Calculated properties

L12 Pt3Ti
functional: DFT-r2SCAN
remark: without LO-TO splitting
highest zone-center phonon: 171 cm⁻¹

monoclinic Ba2CuNiO4 in C2/m, (001) in-plane biaxial strain of -2%
functional: GW (G₀W₀@r2SCAN)
calculated band gap: 2.06 eV

CsAgS in P63/mmc, on the lattice of RbAgS
functional: DFT (LDA)
calculated band gap: 0.76 eV

Li2InAlSe2S2 in C2
functional: DFT-PBEsol
formation energy: -1.03 eV per atom

tetragonal Co2Si3Ta in P-4m2
functional: DFT-r2SCAN
formation energy: -0.40 eV per atom

ScAgS2 in P-421m
functional: DFT-PBEsol
remark: doubtful
mean electronic relative permittivity: 11.00
mean lattice thermal conductivity at 300 K: 2.257 W/(m K)
lattice thermal conductivity across the c axis at 300 K: 2.281 W/(m K)
lattice thermal conductivity along the c axis at 300 K: 2.207 W/(m K)
mean lattice thermal conductivity at 300 K with a single isotope of each element: 2.263 W/(m K)
long-wavelength refractive index (mean over directions): 3.317

B1 NZr
functional: DFT-r2SCAN
density of states within about 0.2 eV of the Fermi level: 0.323 states/eV per atom
mean Fermi velocity: 10.47 10⁵ m/s
Drude plasma energy (mean over directions): 8.907 eV
resistivity times mean free path, ρλ (mean over directions): 6.690 10⁻¹⁶ Ω m²
lab value: NZr (Fm-3m): plasma energy = 7.66 eV (film, 295 K, Drude-Lorentz fit to published optical spectra)

orthorhombic Cl4O4Sc3V in Fmm2
functional: HSE06+D3(BJ)
largest spin moment on one atom: 1.655 μB